Q: What does HSEsol give for La2MgTiO6 [P21/c]?
A: The calculated band gap is 5.01 eV.

Task: estimate the HSE06 result for lanthanum oxytelluride [No. 139] (based on the r2SCAN crystal structure).
Answer: calculated band gap 2.78 eV

Q: What does r2SCAN0 give for SnF4 [I4/mmm]?
A: The calculated band gap is 7.18 eV.

Q: What does HLE17 give for MgFe2O4 [Imma] (on the r2SCAN+U structure)?
A: The calculated band gap is 1.06 eV.

In the lab, BaV2O5(SeO3) (Pnma) shows a band gap of 2.13 eV (powder, UV-vis diffuse reflectance).
Q: What does r2SCAN0 give for BaV$_2$O$_5$(SeO$_3$) [No. 62]?
A: The calculated band gap is 4.31 eV.

Task: estimate the r2SCAN0 result for antifluorite disodium selenide (r2SCAN+rVV10 optimized structure).
Answer: calculated band gap 4.02 eV

In the lab, ZnGeN2 (Pna21) shows a band gap of 3.42 eV (powder).
Q: What does r2SCAN+D4 give for orthorhombic ZnGeN2 [Pna21]?
A: The calculated band gap is 2.35 eV.

Task: estimate the RPBE result for Na5Al3F14 [P4/mnc].
Answer: calculated band gap 6.49 eV

Measurements on GeS (Pnma) find a band gap of 1.56 eV (orthorhombic layered alpha-GeS, 300 K, optical absorption).
Task: estimate the r2SCAN+D4 result for α-germanium(II) sulfide.
Answer: calculated band gap 1.32 eV

Experimentally, La2Ti2O7 (P21) has a band gap of 3.8 eV (monoclinic perovskite).
Task: estimate the CAM-B3LYP result for monoclinic lanthanum dititanate (based on the r2SCAN crystal structure).
Answer: calculated band gap 7.61 eV

In experiments on NbI5 (phase not stated), the band gap is 1.0 eV.
Q: What does B3LYP give for niobium(V) iodide [No. 2] (remark: it relaxed far from the starting structure)?
A: The calculated band gap is 2.24 eV.

As measured, TlHgCl3 (Pnma) has a band gap of 2.74 eV (single crystal, 292 K, optical absorption edge).
Q: What does vdW-DF3-opt2 give for TlHgCl$_3$ [No. 62]?
A: The calculated band gap is 2.34 eV.

As measured, Li2WO4 (R-3) has an optical gap of 3.5 eV (indirect-transition Tauc fit, Kubelka-Munk Tauc plot).
Q: What does BLYP give for phenacite-type dilithium tungstate?
A: The calculated band gap is 5.02 eV.

Experiment gives Sr2YTaO6 (P21/c) a band gap of 4.7 eV (powder, diffuse reflectance).
Task: estimate the B3LYP result for strontium yttrium tantalate [No. 14].
Answer: calculated band gap 5.77 eV

Task: estimate the RPBE result for hexacarbonylchromium(0) [No. 62] (remark: it relaxed far from the starting structure).
Answer: calculated band gap 3.75 eV

In the lab, CsGdHgSe3 (Cmcm) shows a band gap of 2.53 eV (orthorhombic, single crystal, (001) face).
Task: estimate the PBE0 result for CsGdHgSe$_3$ [No. 63] (r2SCAN+rVV10 optimized structure).
Answer: calculated band gap 3.00 eV